First-principles data

Crystal & Space group & experimental value & Theory & Result \\
\hline
Ag$_{2}$MnTeO$_{6}$ & R-3, No. 148 & - & DFT-PBE & mass density 7.10 g/cm3; E$_{hull}$ (compound itself excluded from the hull) 204 meV/atom; cohesive energy of the solid 3.72 eV per atom \\
TlSrHfTaO$_{6}$ & R3, No. 146 & - & DFT-r2SCAN & mass density 9.13 g/cm3; cohesive energy of the solid 6.56 eV per atom \\
UPt$_{2}$AlSi & P4/nmm, No. 129 & - & DFT-r2SCAN & maximum atomic magnetic moment μ$_{max}$ 2.41 Bohr magnetons; magnetisation μ$_{0M}$ 0.00 T; magnitude of the spin polarization at the Fermi level 0.0 %; energy of the lowest non-ferromagnetic order relative to the ferromagnetic state -17 meV per magnetic atom \\
Fe3Al2Si3O12 & Cc & Fe3Al2Si3O12 (Ia-3d): volume 9.51 Å³/atom (diffraction) & r²SCAN+U & volume 9.6 Å³ per atom \\